Simulation summary

We ran PBE on SnSi₂O₆ (C222, No. 21) (+3% uniaxial strain along [010], other dimensions held) and found that its calculated band gap is 3.20 eV.
We ran GW (G0W0 from PBE) on 4H-SiC (P63mc) (+2% biaxial strain in the (11-20) plane) and found that its calculated band gap is 2.80 eV. Experimentally, unstrained SiC (4H, P63mc) has a band gap of 3.3 eV (indirect).
We ran LDA on MAX-phase Ti₂CGa and found that its calculated band gap is 0.00 eV.
We ran PBEsol0 on Ge2Sb2Te5 (P1) (P1 order with 56% unlike pairs) and found that its calculated band gap is 1.17 eV. As measured, Ge2Sb2Te5 (alloy, P-3m1) has an optical gap of 0.57 eV (optical measurement).
We ran WC on Ti₂CN (R-3m, No. 166) (+1% biaxial strain in the (0001) plane) and found that its calculated band gap is 0.00 eV.
We ran SCC-DFTB (tight binding) on open-framework silicon (Si24) (-2.4% uniaxial strain along [010]) and found that its calculated band gap is 1.77 eV. As measured, unstrained Si (Cmcm) has a band gap of 1.29 eV (powder, optical absorption edge).
We ran HSE06@PBE on Ba₂CaWS₆ (I4/m, No. 87) (-1% biaxial strain in the (001) plane) and found that its calculated band gap is 1.17 eV.
When a free-standing 2D crystal of GaS (gallium(II) sulfide) is calculated with HSE06@PBE, the calculated band gap is 3.07 eV.